Computed values

ordered MoSe0.5Te1.5 in P3m1 by rev-vdW-DF2 → calculated band-gap energy 0.3 eV
YGaN2 in P-4m2 by r²SCAN → calculated band-gap energy 0.8 eV
ZrTiO4 in P-4m2 by PBE0 → calculated band-gap energy 4.7 eV [measured: ZrTiO4 (alloy, Pbcn): band gap = 3.65 eV (diffuse reflectance at room temperature)]
tetragonal SrTiO3 in I4/mcm by PW91 → calculated band-gap energy 1.9 eV [measured: band gap = 3.2 eV (single crystal, 4.2 K, spectroscopic ellipsometry)]
Li4GeO4 in P-1 by PBE0@PBE → calculated band-gap energy 6.6 eV
ordered CdSe0.4Te0.6 in Cm by r²SCAN0 → calculated band-gap energy 2.1 eV [measured: CdSe0.4Te0.6 (alloy): band gap = 1.32 eV (minimum of gap versus composition)]
NbTaAl2O8 in Imm2 by HSE06 → calculated band-gap energy 3.8 eV
NbRu2Al in Fm-3m by optB88-vdW → calculated band-gap energy 0.0 eV
ordered Hf0.4Zr0.6O2 in R-3m by PBEsol → calculated band-gap energy 3.3 eV
Si2CO6 in C2, P = 8 GPa by GLLB-SC → calculated band-gap energy 10.7 eV
PbNbC2 in P-3m1 by rev-vdW-DF2 → calculated band-gap energy 0.0 eV
B4 MgS by HSEsol → calculated band-gap energy 4.4 eV